ZnP2 (space group No. 160) by r2SCAN meta-GGA -> volume 15.9 Å³/atom; vs lab value: ZnP2 (P43212): volume 19.82 Å³/atom (diffraction)
Ba2Pd2TeSeO12 (space group No. 5), fixed Ca2Pd2TeSeO12 cell by DFT (PBEsol) -> average electron effective mass 1.44 m0
Y2Sc3Ga2N7 (space group No. 107) by DFT (PBEsol) -> formation energy from the elements -1.37 eV per atom
Cu3Au-type SnNi3 by DFT-LDA -> volume 12.0 Å³/atom; vs lab value: volume 13.03 Å³/atom (diffraction)
RhCu2Al3 (space group P-3m1) by DFT (PBEsol) -> formation energy from the elements -0.53 eV per atom
Au2CuAlTe4 (space group No. 39), pressure: 0.5 GPa by LAK -> theoretical VBM–CBM gap 0.00 eV
ZnGeH6 (space group No. 148) by rMS-RPBEl -> volume 10.5 Å³/atom
Sr2NiReO6 (space group No. 225) by PET-OMat-S (machine-learned potential) -> wavenumber of the lowest-lying optical phonon at the Brillouin zone centre (negative if imaginary) -114.9 cm^-1
MoCr4Al (space group No. 216), +0.75% axial strain in the [110] direction by PET-OMAD-S (machine-learned potential) -> volume 12.5 Å³/atom
BaSr2CaTe4 (space group No. 10) by MS-PBEl -> theoretical VBM–CBM gap 2.10 eV
Zr2RuPt3Si4 (space group No. 115) by PET-OMAD-S (machine-learned potential) -> Hill-averaged shear modulus GH 57.32 GPa, Hill-averaged Young's modulus 155.9 GPa, c11 229.0 GPa, c12 162.4 GPa, c13 158.2 GPa, c33 253.5 GPa
tungstenite (WS2) (space group No. 194), under +2.4% shear between [11-20] and [1-100] by rev-vdW-DF2 (remark: doubtful) -> average electron effective mass 0.53 m0
AgBC4PN3 (space group R3m), +1.2% uniaxial strain along [11-20] by DFT (PBEsol) (remark: doubtful) -> average electron effective mass 3.17 m0
CuIn3P2Te2 (space group No. 115) by PBE0 -> theoretical VBM–CBM gap 1.23 eV
Mo3NbCN2 (space group No. 44) by r2SCAN meta-GGA -> volume 11.4 Å³/atom
FeNi2Co2Pt4 (space group Cm) by DFT (PBEsol) -> net magnetization 1.03 μB per atom